Formula  Space group  measured  Theory  Result
orthorhombic Au5Lu4Ca  Cmcm  -  r²SCAN  shear modulus 26 GPa; Young's modulus 72 GPa
hexagonal Hg2Ti2C  P63/mmc  -  r²SCAN  magnetic moment 0.00 μB per atom
GaPO4  I-4  GaPO4 (P3121): volume = 12.74 Å³/atom (293 K, diffraction)  r²SCAN  volume 14.9 Å³ per atom
Rb2Sn2O3  R-3m  volume = 23.07 Å³/atom (diffraction)  r²SCAN  volume 23.4 Å³ per atom
CsCuF6  R-3  -  r²SCAN  magnetic moment 0.00 μB per atom
monoclinic Cr2LiO4  P21/c  -  PBE+U  density 4.24 g/cm³; states at Fermi level 0.22 per eV per atom
orthorhombic CoY3  Pnma  -  PBE  formation energy -0.15 eV per atom
monoclinic AuNa2RbS2  C2/m  -  HSE06  calculated least direct gap 3.73 eV; density 3.92 g/cm³; energy above competing phases -20 meV/atom
orthorhombic Sn2InPd  Cmce  -  r²SCAN  formation energy -0.27 eV per atom
FeRhF8  C2/m  -  r²SCAN  density 3.35 g/cm³; energy above competing phases 18 meV/atom; cohesive energy 3.66 eV/atom
monoclinic Cu2GeS3  -  -  r²SCAN  volume 18.3 Å³ per atom
KCoO2  R-3c  -  r2SCAN+U  formation energy -1.25 eV per atom
tetragonal Re2SrSi2  I4/mmm  -  r²SCAN  formation energy -0.26 eV per atom
tetragonal Ti2K2O5  P4/nmm  -  HSE06  calculated band gap 4.73 eV
trigonal CaNaPO4  P3m1  -  r2SCAN+rVV10  magnetic moment 0.00 μB per atom
tetragonal Ir2LaB2  P4/nmm  -  r²SCAN  volume 15.6 Å³ per atom
CdZnCl4  Imma  -  r2SCAN+rVV10  volume 23.4 Å³ per atom
tetragonal Ga2NiV5  P-4m2  -  r²SCAN  density 7.23 g/cm³; cohesive energy 4.46 eV/atom; states at Fermi level 0.82 per eV per atom
orthorhombic ScTeI  Pmmn  -  HSE06  calculated band gap 1.32 eV
tetragonal Cu2S  P4212  Cu2S (chalcocite, P21/c): formation enthalpy = -79.5 kJ/mol, or -0.275 eV/atom (298.15 K)  r²SCAN  formation energy -0.19 eV per atom
monoclinic BaSO4  P21/m  BaSO4 (Pnma): formation enthalpy = -1473.2 kJ/mol (298 K)  PBE  formation energy -2.21 eV per atom
half-Heusler PtMnSb  -  -  r²SCAN  shear modulus 35 GPa; Young's modulus 96 GPa
SrMnIrO6  P312  -  r²SCAN  volume 13.3 Å³ per atom
orthorhombic Fe2PO4Cl  Fddd  -  r2SCAN+U  magnetic moment 0.00 μB per atom